Calculated properties

1. tetragonal InSb in P4/nmm, keeping the InBi lattice: r2SCAN+D3(BJ) (remark: without LO-TO splitting) highest-frequency Γ mode without LO–TO splitting 157 cm-1 [experiment: unstrained InSb (zinc blende, F-43m): highest zone-centre phonon = 180 cm⁻¹ (Raman spectroscopy)]
2. monoclinic PbMg₃TeSSe₂ in Cm: r2SCAN (remark: without LO-TO splitting) highest-frequency Γ mode without LO–TO splitting 323 cm-1
3. hexagonal LiLa₂C₃O₉F in P-6m2: SevenNet-l3i5 (machine-learned potential) (remark: without LO-TO splitting) highest-frequency Γ mode without LO–TO splitting 1447 cm-1
4. rhombohedral InGa₃As₂Sb₂ in R3m, biaxially strained by +3% in the (11-20) plane: PBEsol (remark: without LO-TO splitting) highest-frequency Γ mode without LO–TO splitting 234 cm-1
5. tetragonal ordered CdS₀.₅Se₀.₅ in I-42d: PBEsol (remark: without LO-TO splitting) highest-frequency Γ mode without LO–TO splitting 277 cm-1
6. TiHfNbIr in F-43m: PBEsol (remark: without LO-TO splitting) highest-frequency Γ mode without LO–TO splitting 235 cm-1
7. L12 MnNi₃ in Pm-3m, biaxially strained by +0.8% in the (001) plane: PBEsol (remark: without LO-TO splitting) highest-frequency Γ mode without LO–TO splitting 299 cm-1
8. trigonal SrLaAu₂P₂ in P-3m1: PET-MAD-S 1.6 (machine-learned potential) (remark: without LO-TO splitting) highest-frequency Γ mode without LO–TO splitting 204 cm-1